DFT results

Task: estimate the DFT-r2SCAN result for the (011) surface of MgCoGa2 (Pnma) (no spin).
Answer: surface energy 1.25 J/m²

Q: What does r2SCAN+rVV10 give for TlInO2Cl2 (P21/m)?
A: The volume is 20.1 Å³ per atom.

Q: What does DFT-r2SCAN give for LaPt6B2 (C2/m)?
A: The volume is 15.9 Å³ per atom.

Task: estimate the r2SCAN+rVV10 result for RhB (P-6m2).
Answer: volume 10.3 Å³ per atom

Task: estimate the r2SCAN+rVV10 result for orthorhombic LaInO3 (Pnma).
Answer: volume 13.9 Å³ per atom
Experiment gives it a volume of 13.97 Å³/atom (295 K, diffraction).

Task: estimate the r2SCAN+rVV10 result for Hg2BeF6 (C2/c).
Answer: hole mass in the heaviest direction 26.59 mₑ, holes' distance to the next band at their edge 0.08 eV, electrons' least distance to the next band, among the states near their edge 2.49 eV, holes' least distance to the next band, among the states near their edge 0.00 eV, distance from the electrons' edge to the other spin's 0.00 eV and distance from the holes' edge to the other spin's 0.00 eV

Task: estimate the HSE (33% exact exchange) defect energies in mass action result for GaP-based alloy (GaAs fraction: 26%, dopant: Be, doping level: 10^17.18/cm³, growth temp.: 900 °C, anion share: 0.15).
Answer: log10 of the holes per cm³ 17.15 and supersaturation -0.833 eV

Task: estimate the r2SCAN+rVV10 result for ThAlSiN (P4/nmm).
Answer: volume 18.8 Å³ per atom

Q: What does r2SCAN+D4 give for YNbN2Cl2 (I4mm)?
A: The volume is 19.5 Å³ per atom.

Q: What does DFT-r2SCAN give for Sr2CaTeO6 (R-3)?
A: The volume is 13.9 Å³ per atom.
Experimentally, Sr2CaTeO6 (P21/c) has a volume of 13.91 Å³/atom (diffraction).

Q: What does VASP (PBEsol with hybrid band edges) give for GaSb-based alloy (AlSb fraction: 20%, dopant: Zn, doping level: 10^20.6/cm³, growth temp.: 700 °C, anion share: 0.8)?
A: The log10 of the holes per cm³ is 20.49, the log10 of the compensating charge per cm³ is 19.59 and the supersaturation is 0.110 eV.

Q: What does r2SCAN+rVV10 give for MgBrCl (P-3m1)?
A: The density is 3.05 g/cm³, the energy above competing phases is 20 meV/atom and the cohesive energy is 3.49 eV/atom.

Task: estimate the B3LYP-D3(BJ) energies with OrbMol vibrations in transition-state theory result for B(SCC(F)(F)F)3 at 350 °C.
Answer: log10 of the selectivity for oxide -0.59

Q: What does DFT-r2SCAN give for BaCl2·H2O (Pnma)?
A: The formation energy is -2.00 eV per atom.
In the lab, it shows a formation enthalpy of -278.4 kcal/mol for BaCl2(H2O) (298 K).

Q: What does r2SCAN-D4 give for a system of composition CBrI(CH3)(CN)?
A: The lattice energy is 65.4 kJ/mol and the molar volume is 93.9 cm³/mol.

Q: What does DFT-r2SCAN give for NiIn2 (P4/mmm)?
A: The density is 8.19 g/cm³, the cohesive energy is 3.29 eV/atom and the states at Fermi level is 0.46 per eV per atom.

Q: What does DFT-r2SCAN give for ScNi3 (P63/mmc)?
A: The magnetic moment is 0.14 μB per atom.

Task: estimate the PBEsol barriers and modes in the five-frequency model result for As impurity in Cu at 500 °C.
Answer: log10 of the solute's D in cm²/s -13.67

Task: estimate the DFT-PBE result for Rb2Ba5Au10Sn2 (R-3m) (no spin).
Answer: theoretical band gap 0.00 eV

Task: estimate the r2SCAN+U+rVV10 result for Ca2FeO3Br (P4/nmm).
Answer: density 4.07 g/cm³ and energy above competing phases -4 meV/atom

Q: What does DFT-HSE06 give for CsBCl4 (Pnma)?
A: The theoretical band gap is 7.25 eV.

Task: estimate the r2SCAN+D4 result for CdW2O2S5 (C2).
Answer: magnetic moment 0.00 μB per atom

Task: estimate the DFT-r2SCAN result for the (10-10) surface of Sc2O2S (P63/mmc).
Answer: surface energy 0.93 J/m²

Task: estimate the r2SCAN+rVV10 result for UWO6 (P-1).
Answer: formation energy -2.75 eV per atom

Q: What does DFT-PBE give for Os2Be (I4/mcm)?
A: The theoretical band gap is 0.00 eV.

Q: What does DFT-PBE give for silver alloyed with 0.2% bismuth (Σ5(100) twist GBs, grain size d = 80 nm)?
A: The segregation energy is -0.271 eV.

Q: What does HSE06 defect energies in mass action give for 4H-SiC:Al ([Al] = 10^17.3 cm⁻³, growth temperature 1600 °C, anion share 1)?
A: The log10 of the holes per cm³ is 16.58 and the supersaturation is -1.45 eV.

Task: estimate the DFT-HSE06 result for La2CI2 (R-3m).
Answer: theoretical band gap 0.97 eV

Task: estimate the DFT-HSE06 result for TlCu2ICl2 (P21/m).
Answer: theoretical band gap 3.31 eV

Q: What does r2SCAN+U, at the ground state's structure give for fluorite-type BaBr2?
A: The estimated depth of Eu²⁺'s 5d level below the conduction band is 1.29 eV.

Task: estimate the DFT-r2SCAN result for Li2PtO3 (C2/m).
Answer: magnetic moment 0.00 μB per atom

Q: What does our DFT code (r2SCAN) give for Si, doped with 10^19.9 cm⁻³ Al, grown at 1200 °C with 10^−3.5 bar of hydrogen, annealed at 400 °C (remark: in holes, at the solubility limit)?
A: The log10 of the doping limit per cm³ is 19.92.